DFT results

Task: estimate the HSEsol result for beta-GaN.
Answer: V/N 11.1 A^3/atom
Experimentally, GaN (P63mc) has a volume of 11.52 Å³/atom (diffraction).